{"compound": "kesterite CZGS", "method": "OFR2", "volume per atom [Å3/atom]": 18.3}
{"compound": "lithium iodide", "space_group": "Fm-3m", "method": "rVV10", "volume per atom [Å3/atom]": 27.1, "lab value": "volume = 27.00 Å³/atom (diffraction)"}